{"compound": "Hf₂ZrSe₃Te₃", "space_group": "P3m1, No. 156", "system": "-0.5% (0001) biaxial strain", "method": "PBE+D3(BJ)", "volume per atom [Å3/atom]": 26.4}
{"compound": "LaNi₂Ge₂", "space_group": "I4/mmm, No. 139", "system": "-1% [001] uniaxial strain", "method": "LDA", "volume per atom [Å3/atom]": 16.5}
{"compound": "D023 ZrAl3", "space_group": "I4/mmm", "method": "EAM (force field)", "volume per atom [Å3/atom]": 18.5, "lab value": "volume 17.26 Å³/atom (diffraction)"}
{"compound": "AlBNAs", "space_group": "P6̄m2, No. 187", "system": "under 0.5 GPa", "method": "r²SCAN+D3(BJ)", "volume per atom [Å3/atom]": 16.8}
{"compound": "HfWSe5", "space_group": "I4mm", "method": "PET-OMat-S (machine-learned potential)", "volume per atom [Å3/atom]": 40.8}
{"compound": "YAlN₂", "space_group": "P4̄m2, No. 115", "method": "PBEsol", "volume per atom [Å3/atom]": 13.9}
{"compound": "NbAsO₅", "space_group": "Cc, No. 9", "method": "SevenNet-l3i5 (machine-learned potential)", "volume per atom [Å3/atom]": 12.6}
{"compound": "SnPtS₄", "space_group": "P2/m, No. 10", "system": "under 4 GPa", "method": "PBE+D3(BJ)", "volume per atom [Å3/atom]": 18.4}
{"compound": "kesterite-type Cu₂ZnSnS₄", "system": "+0.5% [001] uniaxial strain", "method": "PBE", "volume per atom [Å3/atom]": 20.7, "lab value": "unstrained Cu2ZnSnS4 (I-4): volume 20.02 Å³/atom (293 K, diffraction)"}
{"compound": "Ba3FeN3", "space_group": "P63/m", "method": "LDA", "volume per atom [Å3/atom]": 20.8}
{"compound": "HfSi₂C₃", "space_group": "Cmc2₁, No. 36", "method": "PET-OMAD-S (machine-learned potential)", "volume per atom [Å3/atom]": 11.8}
{"compound": "Ir₅Co₃Al₈", "space_group": "Amm2, No. 38", "system": "+1% (100) biaxial strain", "method": "LDA", "volume per atom [Å3/atom]": 12.6}
{"compound": "A15 Cr₃Ge", "method": "PBE", "volume per atom [Å3/atom]": 12.0}
{"compound": "WGe₂", "space_group": "I4/mmm, No. 139", "system": "under 1.5 GPa", "method": "PBEsol", "volume per atom [Å3/atom]": 14.8}
{"compound": "beta′-NbRu", "system": "under 3 GPa", "method": "PBEsol", "volume per atom [Å3/atom]": 15.3, "lab value": "NbRu (P4/mmm) at ambient pressure: volume 15.88 Å³/atom (diffraction)"}
{"compound": "Sr₃V₂TlO₈", "space_group": "Aem2, No. 39", "method": "PBE+U", "volume per atom [Å3/atom]": 14.0}